Simulation summary

PET-OMAD-S (machine-learned potential) predicts that trigonal InAlP₂ (P3m1, trigonal) has a mean κ_lat (T = 300 K) of 34.28 W/(m·K), a 300 K lattice thermal conductivity (LTC) transverse to the c axis of 38.67 W/(m·K), a lattice thermal conductivity κL along c at 300 K of 25.49 W/(m·K) and an average lattice thermal conductivity of the isotopically pure crystal at 300 K of 34.39 W/(m·K).

GGA-PBEsol predicts that delafossite ScCuO₂ (R-3m, rhombohedral) ((10-10) in-plane biaxial strain of +1%) (remark: doubtful) has a mean κ_lat (T = 300 K) of 19.41 W/(m·K), a lattice thermal conductivity κL along c at 300 K of 26.41 W/(m·K) and an average lattice thermal conductivity of the isotopically pure crystal at 300 K of 19.75 W/(m·K).

When BAs (zincblende, F-43m) is measured, the thermal conductivity is 1000 W/(m K) (single crystal, grown by CVT with NH4I). When unstrained BAs (cubic, F-43m) is measured, the thermal conductivity is 1300 W/(m K). When unstrained BAs (zincblende, F-43m) is measured, the thermal conductivity is 1260 W/(m K) (single crystal, 298 K, isotopically pure 10B, highest of many spots, time-domain thermoreflectance). PET-OMat-S+D3(BJ) (machine-learned potential) gives cubic boron arsenide ((001) in-plane biaxial strain of +3%) a mean κ_lat (T = 300 K) of 968.6 W/(m·K), a 300 K lattice thermal conductivity (LTC) transverse to the c axis of 989.0 W/(m·K), a lattice thermal conductivity κL along c at 300 K of 927.8 W/(m·K) and an average lattice thermal conductivity of the isotopically pure crystal at 300 K of 1089 W/(m·K).

PET-MAD-S 1.6 (machine-learned potential) gives antifluorite potassium sulfide a mean κ_lat (T = 300 K) of 3.942 W/(m·K) and an average lattice thermal conductivity of the isotopically pure crystal at 300 K of 3.966 W/(m·K).

PET-MAD-S 1.6 (machine-learned potential) predicts that hexagonal Sc₃AlN₄ (P-6m2, hexagonal) has a mean κ_lat (T = 300 K) of 26.10 W/(m·K), a 300 K lattice thermal conductivity (LTC) transverse to the c axis of 18.63 W/(m·K), a lattice thermal conductivity κL along c at 300 K of 41.03 W/(m·K) and an average lattice thermal conductivity of the isotopically pure crystal at 300 K of 26.10 W/(m·K).

In experiments on GaN (P63mc), the thermal conductivity is 2.4 W/(cm K), the thermal conductivity is 2 W/(cm K) (single crystal, 1e+18 carriers per cm³, in the basal plane, 298 K, n-type, laser flash) and the thermal conductivity is 200 W/(m K) (along c). PET-OMAD-S (machine-learned potential) gives hexagonal gallium nitride a mean κ_lat (T = 300 K) of 205.1 W/(m·K), a 300 K lattice thermal conductivity (LTC) transverse to the c axis of 207.8 W/(m·K), a lattice thermal conductivity κL along c at 300 K of 199.5 W/(m·K) and an average lattice thermal conductivity of the isotopically pure crystal at 300 K of 270.0 W/(m·K).

In the lab, unstrained AlN (2H, P63mc) shows a thermal conductivity of 2.85 W/(cm K). In the lab, unstrained AlN (wurtzite, P63mc) shows a thermal conductivity of 260 W/(m K) and a thermal conductivity of 2.5 W/(cm K) (single crystal, 300 K). PET-MAD-S 1.6+D3(BJ) (machine-learned potential) gives wurtzite aluminum nitride (P6₃mc, hexagonal) ((0001) in-plane biaxial strain of +1%) a mean κ_lat (T = 300 K) of 271.2 W/(m·K), a 300 K lattice thermal conductivity (LTC) transverse to the c axis of 271.3 W/(m·K), a lattice thermal conductivity κL along c at 300 K of 271.0 W/(m·K) and an average lattice thermal conductivity of the isotopically pure crystal at 300 K of 271.5 W/(m·K).

PET-OMAD-S (machine-learned potential) gives tetragonal B₃N₂As (I-4m2, tetragonal) a mean κ_lat (T = 300 K) of 109.0 W/(m·K), a 300 K lattice thermal conductivity (LTC) transverse to the c axis of 136.6 W/(m·K) and an average lattice thermal conductivity of the isotopically pure crystal at 300 K of 115.1 W/(m·K).

Measurements on NiSi3P4 (I-42m) find a thermal conductivity of 10 W/(m K) (polycrystal, 300 K, PPMS thermal transport option). PET-OMat-S+D3(BJ) (machine-learned potential) predicts that tetragonal NiSi₃P₄ (I-42m, tetragonal) has a mean κ_lat (T = 300 K) of 36.65 W/(m·K), a 300 K lattice thermal conductivity (LTC) transverse to the c axis of 37.69 W/(m·K), a lattice thermal conductivity κL along c at 300 K of 34.55 W/(m·K) and an average lattice thermal conductivity of the isotopically pure crystal at 300 K of 37.75 W/(m·K).

PET-MAD-S 1.6 (machine-learned potential) gives tetragonal MgCdTe₂ (P-4m2, tetragonal) a mean κ_lat (T = 300 K) of 6.230 W/(m·K), a 300 K lattice thermal conductivity (LTC) transverse to the c axis of 6.474 W/(m·K), a lattice thermal conductivity κL along c at 300 K of 5.742 W/(m·K) and an average lattice thermal conductivity of the isotopically pure crystal at 300 K of 6.390 W/(m·K).

In experiments on CaO (Fm-3m), the thermal conductivity is 14 W/(m K) (ceramic, pore-free). GGA-PBEsol gives rocksalt calcium oxide (Fm-3m, cubic) a mean κ_lat (T = 300 K) of 25.78 W/(m·K) and an average lattice thermal conductivity of the isotopically pure crystal at 300 K of 26.82 W/(m·K).

GGA-PBEsol gives MgZnO2 (R-3m) (remark: doubtful) a mean κ_lat (T = 300 K) of 10.62 W/(m·K), a lattice thermal conductivity κL along c at 300 K of 9.040 W/(m·K) and an average lattice thermal conductivity of the isotopically pure crystal at 300 K of 10.90 W/(m·K).